[HSE06] pyrochlore In2Ir2O7: sizes of the largest moments within atomic spheres (Ir) = 0.52 μB
[HSE06] CsYCuBr6 (P1): sizes of the largest moments within atomic spheres (Cu) = 0.57 μB
[HSE06] Ca2TiNbO6 (P2_1/m): sizes of the largest moments within atomic spheres (Ti) = 0.65 μB
[HSE06] CuMnPdO4 (Imma): sizes of the largest moments within atomic spheres (Mn) = 3.42 μB
[HSE06] BaAuS6 (P-1): sizes of the largest moments within atomic spheres (S) = 0.11 μB
[HSE06] PbNiOsO6 (P312): sizes of the largest moments within atomic spheres (Ni) = 1.67 μB
[HSE06] SrMnO2Br (Cmcm): sizes of the largest moments within atomic spheres (Mn) = 3.22 μB
[HSE06] Cs2LiPdF6 (C2/m): sizes of the largest moments within atomic spheres (Pd) = 0.60 μB
[HSE06] MnTiO4 (P2_1/c): sizes of the largest moments within atomic spheres (Mn) = 2.58 μB
[HSE06] Ca2YMoO6 (P21/c): sizes of the largest moments within atomic spheres (Mo) = 0.52 μB
[HSE06] Ba2MnSi2O7 (C2/c): sizes of the largest moments within atomic spheres (Mn) = 4.06 μB; vs measured: Ba2MnSi2O7 (P-421m): ordered moment = 4.1 μB (powder, for Mn, neutron diffraction at 0.53 TN)
[HSE06] MnPaGe2O8 (I-4m2): sizes of the largest moments within atomic spheres (Mn) = 3.60 μB